Calculated properties

Within HSE06, FeCu4La4BaO13 [P4/m] is found to have a calculated VBM–CBM gap of 0.00 eV. Mn3Ge2 [R-3m] was studied in r²SCAN+DMFT at 600 K with a fixed double counting, paramagnetic, where its DMFT gap in the paramagnetic phase equals 0.0 eV, its largest equal-time local moment ⟨m_z²⟩^(1/2) from dynamical mean-field theory (DMFT) equals 2.73 Bohr magnetons and its max. long-lived local moment mz (DMFT, PM phase) equals 2.05 Bohr magnetons. Within AFQMC on cohesion (against r²SCAN), ZnMg2O3 [P-3m1] is found to have a ΔE_coh (AFQMC − DFT) of -0.07 eV atom⁻¹. half-Heusler PtYSb was studied in HSE06, where its calculated VBM–CBM gap equals 0.79 eV. Measurements on it find a band gap of 0.16 eV (high-temperature resistivity).